DFT results

| Crystal | Symmetry | System | Method | Remark | Result | expt. |
|---|---|---|---|---|---|---|
| Sn3Ge3N8 | Pm | - | mBJ | - | conduction-band effective mass 0.24 m₀ | - |
| Cu3Ag3Sn2 | R3m, no. 160 | - | LDA | - | E_f 0.1 eV per atom | - |
| alpha-germanium(II) telluride | - | - | PET-OMat-S (machine-learned potential) | - | bulk modulus B 29 GPa | bulk modulus 36.7 GPa (resonant ultrasound spectroscopy at room temperature) |
| RbBaI3 | Pnma, no. 62 | - | B3LYP | - | theoretical smallest valence-to-conduction band gap at the same k-point 5.027 eV | - |
| Ba3ZrSn2O9 | P-3m1 | - | rigid-ion Morse (force field) | without LO-TO splitting | highest optical phonon frequency at Γ 844 cm-1 | - |
| Al2PAs | R3m, no. 160 | under biaxial strain of +0.75% in the (0001) plane | MACE-MPA-0 (machine-learned potential) | - | average volume per atom 22 Å^3/atom | - |
| ScTaO4 | Cmmm | -3% biaxial strain in the (100) plane | PBEsol | - | εs 36 | - |
| cubic strontium titanium oxide | - | -1.2% [111] uniaxial strain | GW (G0W0@LDA) | - | theoretical electronic band gap 3.4 eV | unstrained SrTiO3 (Pm-3m): band gap 3.2 eV (298 K) |
| wurtzite gallium monophosphide | - | under biaxial strain of -0.5% in the (0001) plane | AM05 | - | harmonic mean of the directional hole effective masses 0.245 m₀ | unstrained GaP (F-43m): hole mass 0.5 m_e (298 K) |
| YbMn2Sb2 | P-3m1 | - | PBE | - | maximum atom-resolved spin moment 4.197 μ_B | ordered moment 3.6 μB (trigonal CaAl2Si2-type, for Mn, neutron diffraction) |
| Ca2AgSn | Amm2, no. 38 | - | PBE | - | electronic density of states near the Fermi level (within about 0.2 eV) 0.480 states/eV per atom; ⟨vF⟩ 4.329 10⁵ m/s | - |
| Sm2Fe14Ga3C2 | C2/m, no. 12 | - | PBE | 4f levels left out | theoretical band gap on the k-point mesh, which may exceed the true gap (0 if below 0.1 eV) 0.00 eV | - |
| SnGeO2 | Cmc21, no. 36 | under 2 GPa pressure | HSE06@PBE | - | theoretical smallest valence-to-conduction band gap at the same k-point 2.751 eV | - |
| CaCl2 (calcium dichloride) | - | isolated sheet, uniaxial strain of -3% in the sheet plane, transverse to the shortest primitive vector | r2SCAN+D3(BJ) | - | electron affinity 2.3 eV | - |
| B20 nickel monosilicide | P213, no. 198 | - | PBEsol | - | electronic density of states near the Fermi level (within about 0.2 eV) 0.342 states/eV per atom | - |
| Sc2InYN4 | Cmmm, no. 65 | - | SevenNet-0 (machine-learned potential) | - | average volume per atom 13 Å^3/atom | - |